First-principles data

## rhombohedral BAs (boron arsenide) [R-3m, no. 166]
PBEsol results
lowest optical phonon at the zone centre (negative if imaginary): 120.4 cm⁻¹
mean lattice thermal conductivity at 300 K: 202.5 W/(m K)
lattice thermal conductivity across the c axis at 300 K: 226.8 W/(m K)
lattice thermal conductivity along the c axis at 300 K: 153.8 W/(m K)
mean lattice thermal conductivity at 300 K with a single isotope of each element: 206.4 W/(m K)
expt.: BAs (F-43m): thermal conductivity 1160 W/(m K) (295 K, time-domain thermoreflectance); BAs (zincblende, F-43m): thermal conductivity 1180 W/(m K) (single crystal, 298 K, isotopically pure 11B, highest of many spots, time-domain thermoreflectance), thermal conductivity 1260 W/(m K) (single crystal, 298 K, isotopically pure 10B, highest of many spots, time-domain thermoreflectance)